First-principles data

[DFT (PBEsol)] Mg2TiO4 (P-3m1), +1.5% shear strain between [1-100] and [0001] (remark: without LO-TO splitting): highest zone-center phonon frequency = 757 cm⁻¹ [expt.: unstrained Mg2TiO4 (alloy, Fd-3m): highest zone-centre phonon = 728 cm⁻¹ (Raman spectroscopy)]
[r2SCAN+rVV10] O6Ru2Sr (P-31m, trigonal), +1.6% (10-10) biaxial strain, out-of-plane dimension fixed: energy relative to the unstrained cell = 4.586 meV/atom, mean in-plane stress, positive in tension = 3.368 GPa
[GLLB-SC] Ca2CdF2Se2 (P-4m2, tetragonal): mean electron effective mass = 0.34 electron masses
[DFT (PBEsol)] double perovskite CrO6SbSr2 (C2/m, monoclinic): theoretical band gap = 0.43 eV
[DFT (r2SCAN)] N3Ta2Zr (P6_3/mmc, hexagonal): formation energy = -1.18 eV per atom
[DFT (r2SCAN)] Ag3F7Ti (Cm, monoclinic): mean distance from the Ti site to its 7 nearest neighbours = 1.947 Å
[DFT (r2SCAN)] AlN3Sc2 (I4/mmm, tetragonal), at a pressure of 4.5 GPa (remark: without LO-TO splitting): highest zone-center phonon frequency = 754 cm⁻¹
[DFT (PBEsol)] Na2MgSnSe4 (I-4): theoretical smallest direct gap = 1.653 eV